Computed values

We ran DFT-HSE06 on a monoclinic ScLuY₂O₆(010) slab (P2₁/c) (thickness t = 5.5 Å) and found that its electron affinity is 2.1 eV.

We ran sX-LDA on a (010) slab of Zn₃Sr₂O₅ (roughly 8 angstroms thick, using the ordered phase's crystallographic axes, outermost zinc atoms replaced by mercury) and found that its electron affinity is 3.5 eV.

When BaSi2 (Pnma) is measured, the electron affinity is 3.2 eV (film). We ran DFT-r2SCAN on a monoclinic barium silicide(010) slab (C2/m) (thickness t = 6.3 Å) and found that its electron affinity is 2.5 eV.

When a monoclinic Pb₃S₂Br₂(110) slab (C2/m) (thickness t = 8.0 Å) is calculated with MS-PBEl, the electron affinity is 3.2 eV.

When a neutral tellurium vacancy (site 2 of 2) in a sheet of Mo₂SSeTe₂ (calculated in a cell of 36 atoms) is calculated with DFT-r2SCAN (remark: doubtful), the electron affinity is 4.4 eV.

We ran OFR2 on a monoclinic Tl₃Cs₂Cl₅(100) slab (C2/m) (thickness t = 20.0 Å) and found that its electron affinity is 2.2 eV.

We ran vdW-DF2 on the (0001) surface of CdO (P63/m) (5.6 Å film) and found that its electron affinity is 5.2 eV.

When a tetragonal lanthanum orthovanadate(001) slab (I4₁/a) (thickness t = 8.9 Å) is calculated with r²SCAN+D3(BJ)-ATM, the electron affinity is 3.7 eV.